Simulation summary

According to PBE+D3, cubic spinel trigermanium tetranitride (+3% axial strain in the [001] direction) has a calculated minimum vertical band gap of 1.934 eV.
According to GW (G₀W₀@PBE), K2PtC2 (P-3m1) (+3% axial strain in the [11-20] direction) has a calculated minimum vertical band gap of 1.565 eV.
According to DFT-HSE06, CdHgBr4 (P-4m2) (+1% biaxial strain in the (001) plane) has a calculated minimum vertical band gap of 2.618 eV.
At the DFT-HSE06 level, cubic ScPb2TaO6 (Fm-3m) shows a calculated minimum vertical band gap of 4.017 eV.
At the HSE06@PBE level, YAl3O6 (R3) (+2.4% axial strain in the [0001] direction) shows a calculated minimum vertical band gap of 7.071 eV.
At the PBE+D3(BJ) level, a sheet of Bi2Se3 (dibismuth triselenide) shows a calculated minimum vertical band gap of 1.315 eV.
According to HSE06@PBE, ordered Sn0.5Ge0.25Si0.25O2 (I-4) has a calculated minimum vertical band gap of 3.401 eV.
According to AM05+SOC, TiSiC2 (P63mc) (using the MoSiC2 cell parameters) has a calculated minimum vertical band gap of 0.344 eV.
According to DFT-PBE, cinnabar-type CdTe (P3221) (remark: doubtful: the gap is so narrow that the bands may be crossed or inverted) has a calculated minimum vertical band gap of 0.085 eV. In experiments on CdTe (F-43m), the band gap is 1.44 eV (298 K).
According to GW (G₀W₀@PBE), LiZnPO4 (lithium zinc orthophosphate) (I-4) (+2% axial strain in the [001] direction) has a calculated minimum vertical band gap of 7.952 eV.
At the PBE+D3(BJ) level, Bi2Sb2Se3Te3 (Cm) (remark: doubtful: the gap is so narrow that the bands may be crossed or inverted) shows a calculated minimum vertical band gap of 0.096 eV.
According to DFT-PBE, cubic boron nitride ((001) biaxial strain, ε = -2%) has a calculated minimum vertical band gap of 8.766 eV. In the lab, BN (hexagonal (layered), P63/mmc) shows a smallest direct gap of 6.42 eV (film, 300 K, photocurrent excitation spectroscopy).
At the GW (G₀W₀@PBEsol) level, ZnTe (zinc telluride) (biaxially strained by +2.4% in the (001) plane, cell otherwise fixed) shows a calculated minimum vertical band gap of 1.580 eV. In experiments on unstrained ZnTe (sphalerite, F-43m), the band gap is 2.25 eV (at Γ).
At the WC level, PbSnSTe (R3m) (+2.4% biaxial strain in the (0001) plane, other dimensions held) (remark: doubtful: the gap is so narrow that the bands may be crossed or inverted) shows a calculated minimum vertical band gap of 0.113 eV.
At the GW (G₀W₀@PBE) level, RbPb2AsBr2 (P-6m2) shows a calculated minimum vertical band gap of 0.374 eV.
According to DFT-PBE, PbAl2ZrO6 (R32) has a calculated minimum vertical band gap of 2.823 eV.
According to HSE06@PBE, a sheet of Ga2TeSe has a calculated minimum vertical band gap of 1.877 eV.
At the GW (G₀W₀@PBEsol) level, BaCdPF (P4/nmm) shows a calculated minimum vertical band gap of 1.863 eV.
At the WC level, ordered Al0.5In0.5GaO3 (R3) shows a calculated minimum vertical band gap of 2.408 eV.
According to PBE0, ordered GeSe0.5Te0.5 (R-3m) has a calculated minimum vertical band gap of 0.882 eV.
According to PBE+D3(BJ), In4Te2SeS (P3m1) has a calculated minimum vertical band gap of 0.174 eV.
At the rSCAN level, Ge2SiN4 (Fd-3m) shows a calculated minimum vertical band gap of 2.271 eV.
At the GW (G₀W₀@PBEsol) level, ordered YIn0.5Ga0.5O3 (P-6m2) (1.5 GPa) shows a calculated minimum vertical band gap of 3.976 eV.
According to DFT (LDA), Ca3PI3 (Pm-3m) has a calculated minimum vertical band gap of 1.209 eV.
At the DFT-r2SCAN level, Sr2HgB2O6 (R-3m) (biaxially strained by -3% in the (0001) plane, cell otherwise fixed) shows a calculated minimum vertical band gap of 2.057 eV.
At the DFT-PBE level, Rb2PbSnBr6 (P4/mmm) shows a calculated minimum vertical band gap of 1.062 eV.
According to PBE+SOC, a sheet of MoO3 (molybdic anhydride) (isotropic in-plane strain of +0.75%) has a calculated minimum vertical band gap of 2.618 eV.
At the HSE06@PBE level, BiSb3Se2Te4 (Pm) shows a calculated minimum vertical band gap of 0.372 eV.
At the DFT-PBE level, a sheet of W2Se3S (+1% uniaxial strain along a shortest lattice vector) shows a calculated minimum vertical band gap of 1.540 eV.
According to rSCAN, Al2CS (P3m1) has a calculated minimum vertical band gap of 2.754 eV.
At the DFT-HSE06 level, 15R-zinc monosulfide shows a calculated minimum vertical band gap of 3.428 eV. Measurements on ZnS (zincblende, F-43m) find a band gap of 3.8 eV (direct).
At the DFT-PBEsol level, perovskite caesium cadmium fluoride shows a calculated minimum vertical band gap of 4.415 eV.